Calculations on defect chalcopyrite HgGa2Se4 with DFT (PBEsol) yield a lattice parameter a of 5.728 Å, a cell length c of 10.81 Å, a crystal density of 6.140 g/cm³ and an average nearest-neighbor distance of 2.457 Å. Experiment gives HgGa2Se4 (I-4) a = 5.715, c = 10.78 Å (defect chalcopyrite, 298 K) and a density of 6.18 g/cm³ (defect chalcopyrite).

Calculations on Hf2TiSiO8 in I-4m2 with DFT (r2SCAN) yield a lattice parameter a of 6.651 Å, a cell length c of 6.172 Å, a crystal density of 6.824 g/cm³ and an average nearest-neighbor distance of 1.778 Å.

Calculations on ZnGaS2Cl in P2/m with DFT (PBE) yield a lattice parameter a of 4.129 Å, a lattice parameter b of 3.523 Å, a cell length c of 7.423 Å, a crystal density of 3.670 g/cm³, an average nearest-neighbor distance of 2.409 Å and a ∠(a, c) of the conventional cell of 100.5 deg.

With DFT (PBE), we obtain for CdHgAsI in R3m a lattice parameter a of 4.593 Å, a cell length c of 23.24 Å, a crystal density of 6.041 g/cm³, an average nearest-neighbor distance of 2.724 Å, a minimum first-shell coordination distance d_min of I of 3.137 Å and a maximum distance from I to its first-shell neighbors of 3.285 Å.

With DFT (r2SCAN), we obtain for TiNbAlC in P-3m1 (under uniaxial strain of -1.5% in the [0001] direction) a lattice parameter a of 3.084 Å, a cell length c of 27.34 Å, a crystal density of 5.302 g/cm³, an average nearest-neighbor distance of 2.315 Å, a minimum first-shell coordination distance d_min of C of 2.102 Å and a maximum distance from C to its first-shell neighbors of 2.195 Å.

With DFT (PBE), we obtain for Cs4AgInH8 in Cmmm a lattice parameter a of 8.860 Å, a lattice parameter b of 8.913 Å, a cell length c of 9.781 Å, a crystal density of 3.278 g/cm³ and an average nearest-neighbor distance of 2.196 Å.

With PBE+D3(BJ), we obtain for ordered WSe0.25S1.75 in R3m (ε_biax = -0.5% in the (0001) plane) a lattice parameter a of 6.312 Å, a cell length c of 18.34 Å, a crystal density of 8.177 g/cm³, an average nearest-neighbor distance of 2.415 Å, a minimum first-shell coordination distance d_min of W of 2.404 Å and a maximum distance from W to its first-shell neighbors of 2.528 Å.

With DFT (PBEsol), we obtain for ordered KTa0.5Nb0.5O3 in Pm a lattice parameter a of 4.004 Å, a lattice parameter b of 3.976 Å, a cell length c of 8.000 Å, a crystal density of 5.843 g/cm³, an average nearest-neighbor distance of 2.100 Å and a ∠(a, c) of the conventional cell of 90.07 deg.

With DFT (r2SCAN), we obtain for YNbO4 in P21/c (ε_biax = +2.4% in the (001) plane) a lattice parameter a of 5.976 Å, a lattice parameter b of 5.089 Å, a cell length c of 5.705 Å, a crystal density of 5.042 g/cm³, an average nearest-neighbor distance of 2.018 Å and a minimum first-shell coordination distance d_min of Y of 2.230 Å. Experiment gives unstrained YNbO4 (C2/c) a density of 5.52 g/cm³.

Calculations on Fe3CoPt4 in C2/m (under uniaxial strain of +0.5% in the [001] direction) with DFT (PBE) yield a lattice parameter a of 9.277 Å, a lattice parameter b of 5.431 Å, a cell length c of 4.662 Å, a crystal density of 15.00 g/cm³, an average nearest-neighbor distance of 2.676 Å and a minimum first-shell coordination distance d_min of Pt of 2.669 Å.

With DFT (PBEsol), we obtain for InGa3O6 in R3 (-1.5% uniaxial strain along [0001]) a lattice parameter a of 5.149 Å, a cell length c of 13.47 Å, a crystal density of 6.762 g/cm³, an average nearest-neighbor distance of 1.953 Å, a minimum first-shell coordination distance d_min of In of 2.079 Å and a maximum distance from In to its first-shell neighbors of 2.260 Å.

Calculations on 4H-SnSe2 in P63mc with PBE+D3(BJ) yield a lattice parameter a of 3.839 Å, a cell length c of 12.02 Å, a crystal density of 5.990 g/cm³, an average nearest-neighbor distance of 2.732 Å, a minimum first-shell coordination distance d_min of Se of 2.730 Å and a maximum distance from Se to its first-shell neighbors of 2.735 Å. When SnSe2 (trigonal, P-3m1) is measured, the density is 6.01 g/cm³.

With DFT (PBEsol), we obtain for ordered Sn0.8Ge0.2S0.6Te0.4 in Cm (under uniaxial strain of +4.5% in the [010] direction) (remark: doubtful) a lattice parameter a of 7.116 Å, a cell length c of 16.98 Å, an average nearest-neighbor distance of 2.843 Å, a minimum first-shell coordination distance d_min of Te of 2.897 Å, a maximum distance from Te to its first-shell neighbors of 3.213 Å and an average Poisson strain of -1.519 %.

With DFT (PBEsol), we obtain for Ba2BiTaO6 in C2/m (ε_biax = +0.5% in the (001) plane) a lattice parameter a of 10.45 Å, a lattice parameter b of 6.039 Å, a cell length c of 6.080 Å, a crystal density of 8.087 g/cm³, an average nearest-neighbor distance of 2.160 Å and a minimum first-shell coordination distance d_min of Bi of 2.342 Å.

Calculations on a sheet of ordered W0.5Mo0.5SSe with DFT (PBE) yield a lattice parameter a of 3.255 Å, a lattice parameter b of 11.26 Å, an average nearest-neighbor distance of 2.454 Å and a distance between the outermost atomic planes of 3.455 Å.

With DFT (r2SCAN), we obtain for IrCu2Sn in R3m (at 2.5 GPa) a lattice parameter a of 4.288 Å, a cell length c of 21.45 Å, a crystal density of 12.78 g/cm³, an average nearest-neighbor distance of 2.582 Å and an average distance from the Sn site to its first coordination shell of 2.745 Å.

With DFT (PBEsol), we obtain for Tl2SiF6 in Fm-3m (ε_biax = -3% in the (111) plane) a lattice parameter a of 8.359 Å, a crystal density of 6.285 g/cm³, an average nearest-neighbor distance of 1.974 Å, a minimum first-shell coordination distance d_min of F of 1.704 Å, a maximum distance from F to its first-shell neighbors of 1.704 Å and a lattice strain perpendicular to the (111) planes of 4.022 %. As measured, unstrained Tl2SiF6 (Fm-3m) has a = 8.563 Å (293 K, powder X-ray diffraction) and a density of 5.72 g/cm³.

With PBE+D3(BJ), we obtain for ordered InSe0.625S0.375 in P3m1 a lattice parameter a of 3.978 Å, a cell length c of 32.80 Å, a crystal density of 5.207 g/cm³ and an average nearest-neighbor distance of 2.614 Å.

Calculations on ferroelectric NaNO2 (under uniaxial strain of -0.8% in the [001] direction) with DFT (PBEsol) yield a lattice parameter a of 3.556 Å, a lattice parameter b of 5.423 Å, a cell length c of 5.477 Å, a crystal density of 2.170 g/cm³, an average nearest-neighbor distance of 1.567 Å and a minimum first-shell coordination distance d_min of O of 1.267 Å. Experimentally, NaNO2 (Imm2) has a = 3.502, b = 5.379, c = 5.521 Å (30 K, diffraction, on the paper's own axes). Experimentally, unstrained NaNO2 (Imm2) has a density of 2.17 g/cm³ (293 K, from specific gravity).

With DFT (PBEsol), we obtain for NbMo2CN2 in P-6m2 (ε_biax = -1% in the (11-20) plane) a lattice parameter a of 2.877 Å, a cell length c of 8.362 Å, a crystal density of 8.925 g/cm³, an average nearest-neighbor distance of 2.160 Å, a minimum first-shell coordination distance d_min of Mo of 2.154 Å and a maximum distance from Mo to its first-shell neighbors of 2.167 Å.

Calculations on WMo2 in Fmmm (+1.5% uniaxial strain along [001]) with DFT (PBEsol) yield a lattice parameter a of 3.126 Å, a lattice parameter b of 4.415 Å, a cell length c of 13.50 Å, a crystal density of 13.40 g/cm³, an average nearest-neighbor distance of 2.705 Å and a minimum first-shell coordination distance d_min of Mo of 2.705 Å.

Calculations on AuCuSn2 in C2/m with DFT (PBE) yield a lattice parameter a of 22.55 Å, a lattice parameter b of 4.300 Å, a cell length c of 5.344 Å, a crystal density of 9.572 g/cm³, an average nearest-neighbor distance of 2.726 Å and a ∠(a, c) of the conventional cell of 90.01 deg.

With DFT (PBE), we obtain for Ag2CuSn in P3m1 a lattice parameter a of 3.079 Å, a cell length c of 9.092 Å, a crystal density of 8.855 g/cm³ and an average nearest-neighbor distance of 2.789 Å.

With DFT (PBE), we obtain for Ni3Sn4 in C2/m a lattice parameter a of 12.31 Å, a lattice parameter b of 4.099 Å, a cell length c of 5.272 Å, a crystal density of 8.415 g/cm³, an average nearest-neighbor distance of 2.612 Å and a ∠(a, c) of the conventional cell of 105.1 deg. As measured, it has a = 12.214, b = 4.06, c = 5.219 Å (diffraction, on the paper's own axes) and a density of 8.65 g/cm³ (298 K).